As measured, HoPt2 (Fd-3m) has a = 7.586 Å (diffraction). When cubic Laves phase HoPt2 is calculated with OFR2, the lattice constant a is 7.577 Å.
In experiments on CdSiAs2 (I-42d), the band gap is 1.55 eV (chalcopyrite, 298 K, direct). When chalcopyrite CdSiAs2 (structure relaxed at the r²SCAN level) is calculated with HSE06 with spin-orbit coupling, the computed band gap is 1.4 eV.
We ran hybrid DFT (HSE06) on orthorhombic perovskite ScAlO3 and found that its energy of formation is -3.4 eV per atom.
In the lab, CsSnCl3 (Pm-3m) shows a = 5.589 Å (powder XRD). We ran DFT-PBEsol on cubic CsSnCl3 and found that its lattice constant a is 5.516 Å.
When vulcanite CuTe (space group Pmmn) is calculated with optB86b-vdW, the longitudinal speed of sound is 2.76 km/s, the transverse speed of sound is 1.57 km/s and the Debye temperature is 180 K.
When KBr (Fm-3m) is measured, the formation enthalpy is -93.7 kcal/mol (NaCl type, 298 K). We ran DFT-PBEsol on rock-salt KBr (space group Fm-3m) and found that its energy of formation is -1.7 eV per atom.
When C15 HfCo2 (space group Fd-3m) is calculated with DFT-PBE, the net moment is 0.4 μB per atom.
We ran r2SCAN+U+rVV10 with independent particles and HSE06's gap, at 589 nm on CdCl2-type NiCl2 (space group R-3m) (on the r2SCAN+U+rVV10 structure) and found that its refractive index is 1.97 and its birefringence is 0.0770.
When orthorhombic Ga2SnGeS6 (space group Fdd2) is calculated with r2SCAN0, the computed least direct gap is 3.04 eV.
Measurements on WTe2 (Pmn21) find a = 3.496, b = 6.282, c = 14.073 Å (orthorhombic Td, earlier experimental lattice parameter, on the paper's own axes). We ran BEEF-vdW on orthorhombic WTe2 and found that its lattice constant a is 3.515 Å, its lattice constant b is 6.342 Å and its lattice constant c is 15.024 Å.
In experiments on RbSb (P212121), the band gap is 0.88 eV. We ran MS2 on RbSb (space group P212121) and found that its computed least direct gap is 0.81 eV.
We ran PBE+D3 on Nd2Zr2O7 (space group Fd-3m) (remark: 4f levels left out) and found that its computed least direct gap is 3.57 eV.
When CuInS2 (I-42d) is measured, the band gap is 1.5 eV (chalcopyrite). We ran PBE0 on chalcopyrite CuInS2 and found that its computed band gap is 1.9 eV.
When Cu3Mg(OH)6Cl2 (space group P-3m1) is calculated with revTPSS, the computed least direct gap is 1.11 eV.
When Y3Ga5O12 (Ia-3d) is measured, the electronic permittivity is 3.72 (garnet). We ran r2SCAN+D3 on yttrium gallium garnet (Y3Ga5O12) and found that its electronic permittivity is 3.83.
In experiments on CrOCl (Pmmn), the band gap is 2.8 eV (bulk). When orthorhombic CrOCl (space group Pmmn) is calculated with DFT-PBE, the computed least direct gap is 1.29 eV.
We ran r2SCAN+rVV10 on Cr5Ge3 (space group I4/mcm) and found that its energy of formation is 0.0 eV per atom.
Experimentally, SrCO3 (Pnma) has a = 6.02, b = 5.093, c = 8.376 Å (diffraction, on the paper's own axes). We ran LAK on strontianite (SrCO3) (space group Pnma) and found that its lattice constant a is 6.036 Å, its lattice constant b is 5.122 Å and its lattice constant c is 8.468 Å.
Measurements on CaMg2 (P63/mmc) find a volume of 28.74 Å³/atom (293 K, diffraction). We ran r2SCAN0 on hexagonal Laves phase CaMg2 and found that its volume is 29 Å³ per atom.
We ran PBE+D3 on BiTaO4 (space group Pnna) (remark: of the electrons alone, at long wavelengths) and found that its refractive index is 2.42 and its birefringence is 0.0925.
We ran AM05 on AlB2-type HoB2 and found that its energy of formation is -0.6 eV per atom.
When cubic Co3O4 (space group Fd-3m) is calculated with r2SCAN+rVV10 (remark: the highest of several; with HSE06's ε∞), the LO phonon at Γ is 718 cm⁻¹.
In experiments on Cu2ZnSiS4 (Pmn21), a = 7.437, b = 6.4, c = 6.139 Å (single crystal, 296 K, single-crystal X-ray diffraction, on the paper's own axes). When wurtz-stannite Cu2ZnSiS4 is calculated with rVV10, the lattice constant a is 7.407 Å, the lattice constant b is 6.493 Å and the lattice constant c is 6.200 Å.
We ran HSE06, corrected for spin-orbit coupling on PbCl2-type BaI2 and found that its computed band gap is 4.1 eV.